With r²SCAN, we obtain for tetragonal SRO (space group I4/mcm) a mean atomic volume of 12.2 Å^3/atom. In the lab, SrRuO3 (Pnma) shows a volume of 12.08 Å³/atom (diffraction).

With PET-OMat-S (machine-learned potential), we obtain for Si₈C₅Ge₃ (space group Cm) (+1.2% uniaxial deformation along [001]) a mean atomic volume of 14.0 Å^3/atom.

With PBE, we obtain for AuAgGa₂ (space group Fm3̄m) (P = 3 GPa) a mean atomic volume of 17.4 Å^3/atom.

Calculations on WTaNbC3 (space group P3m1) with MACE-MPA-0 (machine-learned potential) yield a mean atomic volume of 11.0 Å^3/atom.

Calculations on HfSi₃C₂Ge₂ (space group Pm) with r²SCAN yield a mean atomic volume of 16.4 Å^3/atom.

With PBE, we obtain for GaAl₂BBi₄ (space group P3m1) a mean atomic volume of 30.2 Å^3/atom.

With PBE, we obtain for Ga₂AlP₂As (space group P3m1) a mean atomic volume of 21.8 Å^3/atom.

With PET-OMat-S (machine-learned potential), we obtain for HfWN2 (space group P-6) (-1.5% biaxial strain in the (0001) plane) a mean atomic volume of 11.4 Å^3/atom.

Calculations on Mo₂S₃Se (space group P3̄m1) ((0001) biaxial strain, ε = +3%) with MACE-MPA-0+D3(BJ) (machine-learned potential) yield a mean atomic volume of 19.2 Å^3/atom.

Calculations on Cd4Pd3AuPb4 (space group C222) with PBEsol yield a mean atomic volume of 21.6 Å^3/atom.

With AM05, we obtain for BaPbTi₂O₆ (space group Pmm2) (remark: doubtful: it relaxed to a cell whose proportions differ from the given one's by over 8%) a mean atomic volume of 12.9 Å^3/atom.

Calculations on MgZn₄S₃Se₂ (space group R3m) ((0001) biaxial strain, ε = -2.4%) with PET-MAD-S 1.6+D3(BJ) (machine-learned potential) yield a mean atomic volume of 20.4 Å^3/atom.